DFT results

Calculations on Mg3Ti2O7 (Cmc2_1) ((001) biaxial strain, ε = +1.2%) with PET-MAD-S 1.6 (machine-learned potential) yield an energy relative to the unstrained cell of 2.754 meV/atom and a mean in-plane stress, positive in tension of 3.586 GPa.
Calculations on ordered Na0.5K0.5NbO3 (R3) with WC yield a formation energy of -2.64 eV/atom.
Calculations on Cd2HgSeTe2 (P3m1) with HSE06 yield a computed smallest direct gap of 0.582 eV.
Calculations on Sr3GeSe (P3m1) with HSE06@PBE yield a computed band gap of 0.97 eV.
With PBE, we obtain for AgInAu2Sn (P3m1) (+2.4% biaxial strain in the (10-10) plane) a volume of 22.8 Å³/atom.
With PBE, we obtain for Si7C6Ge (Imm2) (+0.8% uniaxial strain along [001]) a volume of 11.6 Å³/atom.
Experiment gives GaP0.5As0.5 (alloy, F-43m) a smallest direct gap of 2.04 eV (polycrystal, 1e+17 carriers per cm³, 300 K, electroreflectance). With HSE06, we obtain for ordered GaP0.5As0.5 (Cm) a computed smallest direct gap of 1.658 eV.
When K2SiF6 (Fm-3m) is measured, the optical gap is 9.6 eV (powder, 7.3 K, exciton peak in synchrotron VUV luminescence excitation spectrum). Calculations on cubic potassium hexafluorosilicate (Fm-3m) with LDA yield a computed band gap of 7.90 eV.